{"compound": "Sr2GaP2O8F2", "space_group": "P21/c", "system": "+0.75% biaxial strain in the (001) plane", "method": "GGA-PBEsol", "atomic volume [Å³ per atom]": 12.8}
{"compound": "RuRh8", "space_group": "I4/mmm", "system": "-1% biaxial strain in the (001) plane", "method": "GFN1-xTB (tight binding)", "atomic volume [Å³ per atom]": 14.1}
{"compound": "Ba2BiSbO2Te3", "space_group": "Cm", "method": "MACE-MPA-0 (machine-learned potential)", "atomic volume [Å³ per atom]": 30.9}
{"compound": "Mg2Cu", "space_group": "P-3m1", "method": "WC", "atomic volume [Å³ per atom]": 18.3, "experiment": "Mg2Cu (Fddd): volume = 18.22 Å³/atom (diffraction)"}